Computed values

rhombohedral BiLa2O6Ru [R3, #146] by HSE03 => net magnetic moment μ 0.10 μB/atom
RuO2 [P42/mnm], at 4.5 GPa by PET-MAD-S 1.6 (machine-learned potential) => atomic volume 10.2 Å3/atom; vs experimental value: RuO2 (P42/mnm) at ambient pressure: volume 10.45 Å³/atom (diffraction)
hexagonal Cu2NiSe3 [P-6m2, #187], at 1.5 GPa by PBEsol => electronic DOS in a window of about ±0.4 eV centered on the Fermi energy 0.677 states/eV per atom
orthorhombic AuITe2 [Pmma, #51], -1.2% biaxial strain in the (001) plane by r²SCAN => d_max from I to its first coordination shell 4.045 angstrom, ε⊥ (normal to the (001) plane) 1.186 %
orthorhombic FeNiSi2 [Pmn21, #31], -3% biaxial strain in the (001) plane by PBE (remark: doubtful: the gap is so narrow that the bands may be crossed or inverted) => calculated smallest direct gap 0.158 eV
cubic BaO6SrZr2 [Fm-3m, #225], -0.8% biaxial strain in the (001) plane by rigid-ion Morse (force field) => atomic volume 14.4 Å3/atom
tetragonal IS4Sb2Sc [P4/mmm, #123] by PBEsol => atomic volume 30.7 Å3/atom
orthorhombic Al2AsGaSb2 [Imm2, #44], +1% biaxial strain in the (001) plane by r²SCAN => d_max from Ga to its first coordination shell 2.660 angstrom, ε⊥ (normal to the (001) plane) -0.937 %
tetragonal IrO6Sr2V [I4/m, #87], +1% biaxial strain in the (110) plane by PBE => strain energy per atom 2.019 meV/atom, average of the two in-plane principal stresses (tension taken as positive) 2.887 GPa
Pt4GeSn [P-6m2] by PBEsol => E_form -0.28 eV atom⁻¹
hexagonal ordered Ge0.5Si0.5O2 [P63mc, #186] by MACE-MPA-0 (machine-learned potential) => atomic volume 19.2 Å3/atom
trigonal CNTa4 [P31m, #157] by PET-MAD-S 1.6 (machine-learned potential) (remark: without LO-TO splitting) => highest phonon wavenumber at q = 0 (without LO–TO splitting) 688 cm⁻¹
monoclinic HgS6Zn5 [Pm, #6], on the lattice of HgZn5Se6 by r²SCAN => mean nearest-neighbour (NN) spacing 2.456 angstrom, ⟨d⟩ from the S site to its 4 NNs 2.492 angstrom
CdMgZn2Se4 [P-42m], +1.6% biaxial strain in the (110) plane by PBE => atomic volume 26.4 Å3/atom
monoclinic HfS8Sn2Zr [Pm, #6], -2% biaxial strain in the (001) plane by r²SCAN+D3(BJ) => directional harmonic mean hole mass ⟨1/mh*⟩⁻¹ 0.611 m₀
TaWS2Se2 [P3m1], +1.5% uniaxial strain along [11-20] by optB88-vdW => electronic DOS in a window of about ±0.2 eV centered on the Fermi energy 0.435 states/eV per atom
tetragonal AlIn2P3 [I-4m2, #119] by PBEsol => atomic volume 23.6 Å3/atom
orthorhombic AlGa2In2N5 [C2221, #20], -1% uniaxial strain along [010] by PBE => unit cell dimension a 4.718 angstrom, cell length b 23.50 angstrom, lattice constant c 4.718 angstrom, mass density 5.918 g/cm³, mean nearest-neighbour (NN) spacing 2.005 angstrom, shortest N–neighbor distance in the first coordination shell 1.920 angstrom
RbCuCrN2 [P-4m2] by r²SCAN => electronic DOS in a window of about ±0.2 eV centered on the Fermi energy 0.297 states/eV per atom, degree of spin polarisation around EF 100 %, largest on-site spin moment 2.407 μ_B
orthorhombic K5P3Sr2 [Fmmm, #69] by MACE-MPA-0 (machine-learned potential) => elastic modulus C44 12.18 GPa, VRH Poisson's ratio 0.246, longitudinal acoustic velocity (polycrystalline average) 4.059 km/s, transverse wave speed cT in a polycrystalline solid 2.356 km/s, θD from elastic constants 242.7 K
monoclinic Ag2Fe3O6Pb2 [C2/m, #12] by r²SCAN => net magnetic moment μ 0.00 μB/atom
tetragonal CaHf2O7Sr2 [I4mm, #107], on the lattice of Sr2CaTi2O7 by PBE+U => calculated bandgap 3.80 eV
tetragonal Cu2P2Zn [I4/mmm, #139] by PBEsol => calculated bandgap 0.00 eV
cubic Ba2O6SbYb [Fm-3m, #225] by MACE-MPA-0+D3(BJ) (machine-learned potential) => atomic volume 15.3 Å3/atom; vs experimental value: volume 14.65 Å³/atom (diffraction)
cuprostibite (dicopper antimonide), -1% uniaxial strain along [110] by PBEsol => atomic volume 15.7 Å3/atom; vs experimental value: unstrained Cu2Sb (P4/nmm): volume 16.28 Å³/atom (diffraction)
La4Y2O9 [C2/m] by r²SCAN => calculated smallest direct gap 4.393 eV
monoclinic ordered Ge0.625Si0.375 [Cm, #8], -1% uniaxial strain along [010] by PBE => unit cell dimension a 14.85 angstrom, cell length b 3.937 angstrom, lattice constant c 6.902 angstrom, mass density 4.158 g/cm³, mean nearest-neighbour (NN) spacing 2.415 angstrom, shortest Si–neighbor distance in the first coordination shell 2.387 angstrom
hexagonal Co3GeSi2Ti3 [P-6, #174] by LDA => electronic DOS in a window of about ±0.2 eV centered on the Fermi energy 0.767 states/eV per atom
rhombohedral ordered Ge1.5Si1.5N4 [R3, #146], -1.6% biaxial strain in the (10-10) plane by PBEsol => atomic volume 10.2 Å3/atom
vanadium dioxide(B), +3.6% shear strain between [010] and [001] by PBEsol => net magnetic moment μ 0.33 μB/atom
AuInSn2 [P-6m2] by r²SCAN (remark: doubtful) => electronic DOS in a window of about ±0.2 eV centered on the Fermi energy 0.401 states/eV per atom
orthorhombic La-123, -1.5% biaxial strain in the (001) plane by PBEsol => average of the two in-plane principal stresses (tension taken as positive) -4.374 GPa